Q: What does AM05 give for bcc Au?
A: The atomic volume is 17.3 Å³/atom.
When Au (Fm-3m) is measured, the volume is 16.96 Å³/atom (diffraction).

Q: What does DFT-LDA give for cubic perovskite BaTiO3 (external pressure of 2 GPa)?
A: The atomic volume is 12.2 Å³/atom.
In experiments on BaTiO3 (Pm-3m) at ambient pressure, the volume is 13.14 Å³/atom (298 K, diffraction).

Q: What does GGA-PBE give for In2GaAlSe6 [R3]?
A: The atomic volume is 24.2 Å³/atom.

Task: estimate the GGA-PBEsol result for monoclinic NbVWSe8 [Cm].
Answer: atomic volume 29.4 Å³/atom

Q: What does PET-OMat-S (machine-learned potential) give for cubic CoCuRh4O8 [F-43m]?
A: The atomic volume is 11.3 Å³/atom.

Q: What does r²SCAN give for hexagonal WS [P-6m2]?
A: The atomic volume is 14.4 Å³/atom.

Q: What does GGA-PBE give for NbWO4 [Cmmm] (+3.6% biaxial strain in the (001) plane)?
A: The atomic volume is 12.2 Å³/atom.

Task: estimate the CHGNet 0.3.0 (machine-learned potential) result for cubic Pr3InN [Pm-3m].
Answer: atomic volume 26.6 Å³/atom
When Pr3InN (Pm-3m) is measured, the volume is 25.14 Å³/atom (diffraction).

Task: estimate the rigid-ion Morse (force field) result for monoclinic GeSiO4 [Cc] ((100) biaxial strain, ε = +2%).
Answer: atomic volume 15.9 Å³/atom

Q: What does SevenNet-0 (machine-learned potential) give for BaCuRuAs2 [I-4m2] (+3% uniaxial strain along [001])?
A: The atomic volume is 21.8 Å³/atom.

Q: What does GGA-PBE give for monoclinic TiMoN2O2 [C2/m] ((010) biaxial strain, ε = +0.5%)?
A: The atomic volume is 12.9 Å³/atom.

Q: What does MACE-MPA-0+D3(BJ) (machine-learned potential) give for tetragonal Na2Si2O5 [P4/mmm] ((100) biaxial strain, ε = +0.5%)?
A: The atomic volume is 9.7 Å³/atom.
Experimentally, unstrained Na2Si2O5 (P21/c) has a volume of 12.80 Å³/atom (diffraction).

Task: estimate the rigid-ion Morse (force field) result for 2H-ScCuO2 [P63/mmc] (-0.8% biaxial strain in the (0001) plane).
Answer: atomic volume 12.6 Å³/atom
In experiments on unstrained ScCuO2 (P63/mmc), the volume is 12.79 Å³/atom (300 K, diffraction).

Q: What does GGA-PBEsol give for orthorhombic TaNbSe5 [Amm2] (external pressure of 0.5 GPa)?
A: The atomic volume is 27.4 Å³/atom.

Task: estimate the rVV10 result for HfSSe [P3m1] (+2% uniaxial strain along [11-20]).
Answer: atomic volume 24.5 Å³/atom

Task: estimate the optB88-vdW result for fergusonite LaNbO4 ((001) biaxial strain, ε = +1.5%).
Answer: atomic volume 14.4 Å³/atom
In the lab, unstrained LaNbO4 (C2/c) shows a volume of 13.95 Å³/atom (diffraction).

Q: What does GGA-PBEsol give for trigonal Cd5In3 [P3m1]?
A: The atomic volume is 22.6 Å³/atom.

Q: What does GGA-PBEsol give for tetragonal ScLuAl2O6 [I-42m]?
A: The atomic volume is 9.6 Å³/atom.

Task: estimate the PET-OMat-S (machine-learned potential) result for 8H-SiC [P63mc] ((10-10) biaxial strain, ε = +3%).
Answer: atomic volume 11.0 Å³/atom
When unstrained SiC (8-layer polytype, P63mc) is measured, the volume is 10.34 Å³/atom (diffraction).

Q: What does PBE+D3(BJ) give for TiSn3S3Se5 [P3m1] (+0.5% biaxial strain in the (0001) plane)?
A: The atomic volume is 23.5 Å³/atom.

Task: estimate the PET-OMAD-S (machine-learned potential) result for Co3NiSi8 [Cmmm] (+2% biaxial strain in the (010) plane).
Answer: atomic volume 12.8 Å³/atom

Task: estimate the GGA-PBE result for rhombohedral Ti6NbN7 [R-3m] (uniaxial [0001] strain of -1.5%).
Answer: atomic volume 9.7 Å³/atom

Q: What does GGA-PBE give for B2 AuZn [Pm-3m]?
A: The atomic volume is 16.2 Å³/atom.
In the lab, it shows a volume of 15.58 Å³/atom (diffraction).

Task: estimate the PET-OMAD-S (machine-learned potential) result for orthorhombic CsTlP2S6 [Imm2] ((100) biaxial strain, ε = +1.2%).
Answer: atomic volume 27.4 Å³/atom